Computed values

When Sc substituting for Y (site 1 of 2) in Y4HfZrO10 (Amm2) (1 in 8) is calculated with HSE06, the theoretical largest E_g near the Fermi energy is 5.889 eV and the theoretical highest occupied to lowest unoccupied eigenvalue gap is 5.889 eV. When rhombohedral Zr₄C₃N (R-3m) is calculated with PW91, the N(E) within ~0.4 eV of E_F is 0.175 states/eV per atom. When a (110) slab of cubic EuO (Fm-3m) (3.5 Å thick film) is calculated with r2SCAN, the E_vac − E_F is 2.3 eV. In experiments on EuO (Fm-3m), the work function is 1.8 eV. When a (001) surface slab of GaN (slab thickness of about 8 Å) is calculated with r2SCAN, the VBM depth below vacuum is 4.9 eV. When a (100) slab of O'3-NiNaO₂ (10.1 Å thick film) is calculated with PBEsol, the theoretical VBM–CBM gap is 0.0 eV. When trigonal Ga₂AlIn₉Te₃Se₉ (P31m) is calculated with PET-OMAD-S+D3(BJ) (machine-learned potential), the volume is 28 A^3/atom. We ran r2SCAN on a (100) slab of monoclinic Ni₃Pd₂ (C2/m) (7.4 Å thick film) and found that its N(E) within ~0.2 eV of E_F is 1.015 states/eV per atom, its electron spin polarization in an energy window around E_F is -73.13 % and its largest local magnetic moment (spin contribution) is 1.087 μB. We ran HSE06@PBE on a (001) slab of monoclinic Ga₂Ge₂O₇ (C2/c) (13.9 Å thick film) and found that its theoretical VBM–CBM gap is 4.4 eV. When a neutral W vacancy in a sheet of WMo2S6 (36-atom cell, from the pure elements) is calculated with PBEsol, the formation energy E_f is 7.5 eV. When a neutral sulfur self-interstitial (Sᵢ) in trigonal GeSSe (P3m1) (supercell size: 24 atoms) is calculated with PBE+D3(BJ) (remark: doubtful), the N(E) within ~0.4 eV of E_F is 0.248 states/eV per atom. When a fluorine-for-oxygen substitution (FO) (site 2 of 3) in beta-Li₃PO₄ (substitution level 1/16) is calculated with HSE06@PBE, the theoretical highest occupied to lowest unoccupied eigenvalue gap is 2.776 eV, the total spin magnetic moment of the cell is 1 μB and the largest local magnetic moment (spin contribution) is 0.272 μB. We ran PBEsol on baddeleyite-type NbNO and found that its unit cell dimension a is 4.952 angstrom, its b-axis lattice constant is 5.017 angstrom, its c lattice constant is 5.168 angstrom, its density is 6.455 g/cm³, its mean nearest-neighbour (NN) spacing is 2.004 angstrom and its lattice angle β of the conventional cell is 99.96 °. Experimentally, NbNO (P21/c) has a = 4.97, b = 5.033, c = 5.193 Å (298 K, X-ray diffraction, on the paper's own axes). We ran r2SCAN on NaNCO (R3m) and found that its unit cell dimension a is 3.580 angstrom and its c lattice constant is 15.06 angstrom. Experimentally, NaNCO (R3m) has a = 3.576, c = 15.1 Å. We ran HSE06 on an iridium-for-tantalum substitution (IrTa) in monoclinic TaLuO₄ (P2/c) (substitution level 1/4) and found that its theoretical largest E_g near the Fermi energy is 2.167 eV, its theoretical highest occupied to lowest unoccupied eigenvalue gap is 1.524 eV, its total spin magnetic moment of the cell is 2 μB and its largest local magnetic moment (spin contribution) is 1.175 μB. We ran r2SCAN on a phosphorus-for-sulfur substitution (PS) in rhombohedral Tl₃SbS₃ (R3m) (substitution level 1/12) and found that its total spin magnetic moment of the cell is 1 μB and its largest local magnetic moment (spin contribution) is 0.334 μB. When a neutral Nb vacancy in TaNbC2 (P3m1) (36-atom cell) is calculated with PBE, the N(E) within ~0.4 eV of E_F is 0.431 states/eV per atom.